## LiLuNiGe [F4̄3m, no. 216]
r²SCAN results
cell length a: 6.167 Å
ρ: 8.868 g/cm^3
average nearest-neighbor distance ⟨dNN⟩: 2.671 Å
minimum distance between any two atoms: 2.671 Å

## Sr₃Sn₅ [Cmcm, no. 63]
GGA-PBEsol results
volume: 30 A^3/atom
experimental value: volume = 30.90 Å³/atom (diffraction)

## Sc₆As₂S [C2/m, no. 12]
SevenNet-l3i5 (machine-learned potential) results
volume: 21 A^3/atom

## FeRhCu₂ [I4̄m2, no. 119], (100) slab, 5.5 Å thick film
HSE06 results
magnetic moment per atom: 1.1 μB/atom